According to LDA, K$_{4}$Te$_{3}$Se in Pm (remark: doubtful: it includes the strain energy of another functional's geometry) has a ΔE$_{f}$ of -0.85 eV atom⁻¹. At the r²SCAN level, V$_{2}$Mo$_{3}$ in P4/mmm shows a volume per atom of 14.6 Å3/atom. According to HSE06+D3(BJ), C$_{4}$H$_{8}$N$_{2}$OS in P2$_{1}$/c (at 2 GPa) has a lowest ω$_{opt}$(Γ) (< 0 if imaginary) of 56.74 1/cm. At the optPBE-vdW level, SnCrS$_{2}$ in R$\bar{3}$m (spins parallel) shows a magnetic moment per atom of 0.73 μB per atom. At the PET-OMat-S (machine-learned potential) level, Ag$_{3}$Na$_{3}$As$_{2}$ in R$\bar{3}$m (remark: without LO-TO splitting) shows a highest-frequency Γ mode without LO–TO splitting of 242 1/cm. At the PET-OMat-S (machine-learned potential) level, Al$_{2}$NiPt in P4/mmm (P4/mmm order with 67% unlike pairs) shows an E − E(Fm$\bar{3}$m ordering) of 28.62 meV atom⁻¹. In experiments on Al3Mo (Cm), the volume is 15.11 Å³/atom (diffraction). At the PBEsol level, Al$_{3}$Mo in P6$_{3}$/mmc shows a volume per atom of 14.9 Å3/atom. At the PET-OMAD-S+D3(BJ) (machine-learned potential) level, Sr$_{3}$Ca$_{3}$As$_{4}$Bi$_{2}$ in P$\bar{6}$2m shows a ΔE$_{f}$ of -1.02 eV atom⁻¹. According to PBEsol, V$_{2}$CaO$_{6}$ in P$\bar{3}$1m has a hole eff. mass (directional harmonic avg.) of 1.420 m_e. According to PBEsol, rutile GeO$_{2}$ in P4$_{2}$/mnm has a conduction-band effective mass of 0.23 m_e. At the LDA level, Ni$_{3}$IrTi$_{4}$ in R$\bar{3}$m (remark: doubtful: it includes the strain energy of another functional's geometry) shows a ΔE$_{f}$ of -0.51 eV atom⁻¹. According to r²SCAN, W$_{5}$Nb$_{2}$Ta in Cmmm has a density of 16.10 g/cm³, a mean NN distance of 2.776 Å, a lattice parameter along the a axis of 6.418 Å, a b-axis length of 12.86 Å and a lattice parameter c of 6.427 Å. According to MACE-MPA-0 (machine-learned potential), Ni$_{6}$Ta$_{7}$ in R$\bar{3}$m has a volume per atom of 14.6 Å3/atom. According to r2SCAN+rVV10, Mn5Ta in P-62m has a volume per atom of 15.3 Å3/atom. According to PBEsol, GaInPAs in Pmm2 (at 0.5 GPa) has a computed band-gap energy of 0.30 eV. At the LDA level, CrNa$_{3}$H$_{6}$ in C2/m (-1.5% biaxial strain in the (001) plane, other dimensions held) shows a conduction-band effective mass of 0.91 m_e.